Computed values

1. Ir3Fe2 (space group No. 12), spins parallel: r2SCAN meta-GGA DOS within ~0.4 eV of E_F 0.913 states/eV per atom, spin polarization near the Fermi level -13.65 %, highest spin moment of any atom 3.073 Bohr magnetons
2. Mg3HfTi2Ag6 (space group Cmmm), -2% uniaxial strain along [100]: HSE06 hybrid DFT DOS within ~0.4 eV of E_F 0.439 states/eV per atom, spin polarization near the Fermi level 12.68 %, highest spin moment of any atom 1.222 Bohr magnetons
3. Mo3Ti5C2N2 (space group No. 5), +2.25% shear strain between [100] and [010]: DFT (PBEsol) DOS within ~0.4 eV of E_F 0.644 states/eV per atom, strain energy 1.876 meV/atom, τ 2.193 GPa
4. VSiC2 (space group P3m1), +0.5% uniaxial strain along [11-20]: HSE12s DOS within ~0.4 eV of E_F 0.217 states/eV per atom
5. HfZrTi6N8 (space group Fmmm): MS2 DOS within ~0.4 eV of E_F 0.392 states/eV per atom
6. RuNi7Si8 (space group Cm): DFT-LDA DOS within ~0.4 eV of E_F 0.285 states/eV per atom
7. AuAg3Sb4Te4 (space group No. 1), Cm order: HSE12s DOS within ~0.4 eV of E_F 0.236 states/eV per atom
8. Pt2ZrVS8 (space group No. 156): rev-vdW-DF2 DOS within ~0.4 eV of E_F 0.309 states/eV per atom, spin polarization near the Fermi level 59.82 %, highest spin moment of any atom 1.204 Bohr magnetons
9. TaHfVS6 (space group No. 146): r²SCAN+D3(BJ) DOS within ~0.4 eV of E_F 0.360 states/eV per atom, spin polarization near the Fermi level 94.59 %, highest spin moment of any atom 1.757 Bohr magnetons
10. NbHfPbBaO6 (space group No. 119): vdW-DF-cx (remark: doubtful: the average over energy may be far from the value at the Fermi level itself, and can even change the other way) DOS within ~0.4 eV of E_F 0.313 states/eV per atom
11. Ti2CoNiGe2 (space group Pmc21): mBEEF DOS within ~0.4 eV of E_F 0.666 states/eV per atom
12. Fe8GaC4 (space group I4/m), on the lattice of Fe8GaN4: r2SCAN meta-GGA DOS within ~0.4 eV of E_F 0.689 states/eV per atom, spin polarization near the Fermi level -63.84 %, highest spin moment of any atom 1.907 Bohr magnetons
13. Zn2Ni4TiGe (space group No. 71): r2SCAN meta-GGA DOS within ~0.4 eV of E_F 0.506 states/eV per atom, energy measured from that of the P4/mmm ordering with an unlike-pair fraction of 100% -7.254 meV/atom
14. Cu4Ba3Sb4 (space group No. 12), at 8 GPa: BEEF-vdW DOS within ~0.4 eV of E_F 0.241 states/eV per atom
15. Fe13Ge3 (space group No. 221), +3% uniaxial strain along [111], other dimensions held: r2SCAN meta-GGA DOS within ~0.4 eV of E_F 0.658 states/eV per atom, spin polarization near the Fermi level -43.71 %, highest spin moment of any atom 2.796 Bohr magnetons
16. Ru4CoIr7 (space group C2), -3.6% uniaxial strain along [010], other dimensions held: r²SCAN+rVV10+SOC DOS within ~0.4 eV of E_F 0.906 states/eV per atom
17. GaPtV (space group No. 63), -4.5% uniaxial strain along [010], other dimensions held: HSE06 hybrid DFT DOS within ~0.4 eV of E_F 0.284 states/eV per atom, highest spin moment of any atom 2.159 Bohr magnetons, strain energy 31.69 meV/atom, σ (uniaxial, tension positive) -16.39 GPa
18. Fe2Ca3O5Br2 (space group No. 139), -1.5% biaxial strain in the (001) plane: r²SCAN+D3(BJ) DOS within ~0.4 eV of E_F 0.199 states/eV per atom, spin polarization near the Fermi level -47.80 %, strain energy 2.569 meV/atom, average in-plane stress (σ_xx + σ_yy)/2 (tensile > 0) -2.241 GPa
19. PtMn (space group P4/mmm), +3% biaxial strain in the (100) plane: r2SCAN meta-GGA (remark: doubtful: the run may have ended in a false, metastable or unconverged electronic or spin state) DOS within ~0.4 eV of E_F 0.356 states/eV per atom
20. NiPd2Ti5Si8 (space group No. 6), +2% biaxial strain in the (001) plane: DFT (PBEsol) DOS within ~0.4 eV of E_F 0.486 states/eV per atom, strain energy 7.626 meV/atom, average in-plane stress (σ_xx + σ_yy)/2 (tensile > 0) 4.285 GPa
21. RaO10 (space group No. 123): r²SCAN-L DOS within ~0.4 eV of E_F 0.968 states/eV per atom
22. NiCuSr2O3Se (space group No. 129): r2SCAN meta-GGA DOS within ~0.4 eV of E_F 0.349 states/eV per atom, spin polarization near the Fermi level 25.62 %, highest spin moment of any atom 1.068 Bohr magnetons
23. CoU2S5 (space group No. 15), +4.5% biaxial strain in the (001) plane: DFT (PBEsol) DOS within ~0.4 eV of E_F 1.434 states/eV per atom, spin polarization near the Fermi level 72.39 %, highest spin moment of any atom 1.604 Bohr magnetons, strain energy 20.13 meV/atom, average in-plane stress (σ_xx + σ_yy)/2 (tensile > 0) 3.830 GPa
24. In2Ba (space group No. 74): r2SCAN meta-GGA DOS within ~0.4 eV of E_F 0.255 states/eV per atom, isotropic shear modulus μ (Hill approximation) 25.11 GPa, VRH Young's modulus 60.64 GPa, Voigt-Reuss-Hill Poisson ratio ν_VRH 0.208, longitudinal sound velocity v_l (polycrystalline) 3.305 km s⁻¹, transverse wave speed c_T in a polycrystalline solid 2.008 km s⁻¹
25. HfNb4Se7Te3 (space group P3m1): OFR2 DOS within ~0.4 eV of E_F 0.514 states/eV per atom
26. InBi (space group P2/m), P2/m order with 50% unlike pairs: MS0 DOS within ~0.4 eV of E_F 0.460 states/eV per atom
27. CrSb2 (space group No. 34), +2% uniaxial strain along [100], other dimensions held: DFT-LDA DOS within ~0.4 eV of E_F 0.420 states/eV per atom, highest spin moment of any atom 2.986 Bohr magnetons; vs lab value: unstrained CrSb2 (marcasite, Pnnm): ordered moment 1.94 μB (for Cr, neutron diffraction)
28. Ru2RhNiMg4Sb4 (space group No. 23): HSE06 hybrid DFT DOS within ~0.4 eV of E_F 0.369 states/eV per atom
29. LuCu4Al8 (space group I4/mmm): rVV10 DOS within ~0.4 eV of E_F 0.280 states/eV per atom
30. RhMo (space group No. 51): r²SCAN+SOC DOS within ~0.4 eV of E_F 0.654 states/eV per atom
31. TaNbC2 (space group P2/m), P4/mmm order: SCAN DOS within ~0.4 eV of E_F 0.329 states/eV per atom
32. CuSbAs (space group No. 198), at 1 GPa: DFT (PBEsol) DOS within ~0.4 eV of E_F 0.412 states/eV per atom